AgNiSO4F [P-1] was studied in r2SCAN, where its lattice constant a equals 5.441 Å, its lattice constant b equals 5.526 Å and its lattice constant c equals 7.181 Å.
A strontium-for-neptunium substitution (Sr_Np) in NpAl2 [Fd-3m] (25% Sr-doped) was studied in PBEsol, where its lattice constant a equals 7.790 Å, its mean distance from the doped site to its 16 nearest neighbours equals 3.305 Å and its change in volume per atom equals 5.446 %.
A phosphorus-for-sulfur substitution (P_S) (site 2 of 3) in WMoS3Se [P-3m1] (1 of 18 replaced) was studied in r2SCAN+D3(BJ), where its lattice constant a equals 3.206 Å, its lattice constant c equals 24.86 Å, its mean distance from the doped site to its 3 nearest neighbours equals 2.393 Å and its change in volume per atom equals -0.542 %.
A cadmium-for-strontium substitution (Cd_Sr) in K2NiF4-type Sr2VO4 (1 of 10 replaced) was studied in PBEsol, where its lattice constant a equals 3.761 Å, its lattice constant c equals 12.57 Å, its mean distance from the doped site to its 9 nearest neighbours equals 2.629 Å and its change in volume per atom equals -0.860 %.
BaTiRhP2 [I-4m2] was studied in r2SCAN, where its lattice constant a equals 3.973 Å and its lattice constant c equals 13.20 Å.
A niobium-for-zirconium substitution (Nb_Zr) in ZrMn4In [F-43m] (1 of 4 replaced) was studied in PBEsol, where its lattice constant a equals 6.849 Å, its mean distance from the doped site to its 16 nearest neighbours equals 2.849 Å and its change in volume per atom equals -0.920 %.
Within r2SCAN, a chlorine-for-bromine substitution (Cl_Br) (site 3 of 5) in Li4CuBr5 [R3m] (1 of 15 replaced) is found to have a lattice constant a of 4.076 Å, a lattice constant c of 50.12 Å, a mean distance from the doped site to its 4 nearest neighbours of 2.365 Å and a change in volume per atom of -1.358 %.
NiPd2Tl [P4/mmm] was studied in r2SCAN, where its lattice constant a equals 4.013 Å, its lattice constant c equals 3.886 Å, its density equals 12.62 g/cm³, its mean distance to the nearest neighbour equals 2.793 Å and its mean distance from Ni to its 12 nearest neighbours equals 2.808 Å.
Tl2Fe3S4 [Ibam] was studied in PBEsol, where its lattice constant a equals 5.091 Å, its lattice constant b equals 10.37 Å and its lattice constant c equals 12.52 Å. As measured, Tl2Fe3S4 (Ibam) has a = 5.397, b = 10.587, c = 13.313 Å (diffraction, on the paper's own axes).
Within r2SCAN, Ir substituting for Ge in Hf3Ge2 [P4/mbm] (1 in 12) is found to have a lattice constant a of 7.110 Å, a lattice constant c of 3.725 Å, a mean distance from the doped site to its 9 nearest neighbours of 2.767 Å and a change in volume per atom of 0.434 %.
Within r2SCAN, PtCu2Al [I-4m2] is found to have a lattice constant a of 3.765 Å and a lattice constant c of 7.332 Å.
Within PBEsol, Li2BaO2 [P-3m1] is found to have a lattice constant a of 3.644 Å, a lattice constant c of 5.877 Å, a density of 4.503 g/cm³, a mean distance to the nearest neighbour of 2.044 Å and a mean distance from Ba to its 6 nearest neighbours of 2.663 Å.
SrNiGe2 [R-3m] was studied in r2SCAN, where its lattice constant a equals 4.030 Å, its lattice constant c equals 17.24 Å, its density equals 5.989 g/cm³, its mean distance to the nearest neighbour equals 2.621 Å and its shortest distance between two atoms equals 2.443 Å.
Within PBEsol, a film, in (110) orientation, of MgIrZn (slab thickness of about 9 Å) is found to have a lattice constant a of 4.436 Å, a lattice constant b of 8.973 Å, a mean distance to the nearest neighbour of 2.550 Å and a height between the outermost atoms of 7.246 Å.
Sb substituting for Te in Mg2TeCl2 [R-3m] (25% Sb) was studied in r2SCAN+D3(BJ), where its lattice constant a equals 3.854 Å, its lattice constant c equals 27.73 Å, its mean distance from the doped site to its 6 nearest neighbours equals 2.871 Å and its change in volume per atom equals -0.930 %.
Within PBEsol, Pd3NiCu2 [P4/mmm] is found to have a lattice constant a of 2.924 Å, a lattice constant c of 9.042 Å, a density of 10.85 g/cm³, a mean distance to the nearest neighbour of 2.553 Å and a shortest distance between two atoms of 2.544 Å.
Within r2SCAN, Rb2MnI6 [Fm-3m] is found to have a lattice constant a of 11.34 Å, a density of 4.492 g/cm³, a mean distance to the nearest neighbour of 3.007 Å and a shortest distance between two atoms of 2.719 Å.
Hg6Zn3TeS5Se3 [Cm] (dopants far apart) was studied in HSE06, where its lattice constant a equals 13.85 Å, its lattice constant b equals 12.51 Å, its lattice constant c equals 11.89 Å and its shortest distance between the two Te atoms equals 6.799 Å.
Within r2SCAN, an indium-for-zinc substitution (In_Zn) in Ta4ZnC2P [P-6m2] (1 of 4 replaced) is found to have a lattice constant a of 3.218 Å, a lattice constant c of 12.60 Å, a mean distance from the doped site to its 6 nearest neighbours of 2.918 Å and a change in volume per atom of 1.478 %.
A molybdenum-for-silver substitution (Mo_Ag) (3-fold site) in Ag4TeO4S [P213] (1 of 16 replaced) was studied in r2SCAN, where its lattice constant a equals 8.771 Å, its mean distance from the doped site to its 3 nearest neighbours equals 2.258 Å and its change in volume per atom equals 1.089 %.
Within r2SCAN, RbKBrI [P4/mmm] is found to have a lattice constant a of 4.948 Å, a lattice constant c of 7.115 Å, a density of 3.159 g/cm³, a mean distance to the nearest neighbour of 3.499 Å and a shortest distance between two atoms of 3.499 Å.
InGa3PAs3 [R3m] was studied in HSE06, where its lattice constant a equals 4.051 Å, its lattice constant c equals 39.89 Å, its density equals 5.093 g/cm³, its mean distance to the nearest neighbour equals 2.466 Å and its shortest distance between two atoms equals 2.447 Å.
A gallium-for-copper substitution (Ga_Cu) in La2CuO4 [Cmce] (1 of 4 replaced) was studied in r2SCAN, where its lattice constant a equals 5.373 Å, its lattice constant b equals 12.94 Å, its lattice constant c equals 5.558 Å, its mean distance from the doped site to its 4 nearest neighbours equals 1.903 Å and its change in volume per atom equals 1.368 %.
Within r2SCAN, an iron-for-copper substitution (Fe_Cu) (next to 12 Cu) in CoCu4Al2 [R-3m] (6.25% Fe-doped) is found to have a lattice constant a of 2.647 Å, a lattice constant c of 42.53 Å, a mean distance from the doped site to its 12 nearest neighbours of 2.591 Å and a change in volume per atom of 0.491 %.
Within r2SCAN+D3(BJ), α-As2Se3 is found to have a lattice constant a of 4.342 Å, a lattice constant b of 9.995 Å and a lattice constant c of 12.79 Å. When As2Se3 (P21/c) is measured, a = 4.3, b = 9.94, c = 12.906 Å (X-ray diffraction, on the paper's own axes).
Within r2SCAN, NbWMoCo5 [Amm2] is found to have a lattice constant a of 4.237 Å, a lattice constant b of 5.257 Å and a lattice constant c of 9.007 Å.
NbGe2 [P3212] was studied in r2SCAN, where its lattice constant a equals 4.980 Å and its lattice constant c equals 6.776 Å.
PdIn2 [I4/mcm] was studied in r2SCAN, where its lattice constant a equals 6.569 Å, its lattice constant c equals 5.702 Å, its density equals 9.074 g/cm³, its mean distance to the nearest neighbour equals 2.832 Å and its mean distance from In to its 15 nearest neighbours equals 3.276 Å.
Within r2SCAN, MgSc2Sn2 [P4/mbm] is found to have a lattice constant a of 7.444 Å, a lattice constant c of 4.211 Å, a density of 5.004 g/cm³, a mean distance to the nearest neighbour of 2.878 Å and a mean distance from Sn to its 9 nearest neighbours of 2.995 Å.
Nb3Hf3GeSi2 [P-62m] was studied in r2SCAN, where its lattice constant a equals 7.147 Å, its lattice constant c equals 3.628 Å, its density equals 9.757 g/cm³, its mean distance to the nearest neighbour equals 2.691 Å and its mean distance from Hf to its 12 nearest neighbours equals 2.969 Å.
Within r2SCAN, TaVMoRu [P4mm] is found to have a lattice constant a of 3.109 Å and a lattice constant c of 6.226 Å.
Zr2Rh2Ag [P4/mbm] was studied in r2SCAN, where its lattice constant a equals 7.532 Å, its lattice constant c equals 3.198 Å, its density equals 9.081 g/cm³, its mean distance to the nearest neighbour equals 2.724 Å and its shortest distance between two atoms equals 2.673 Å.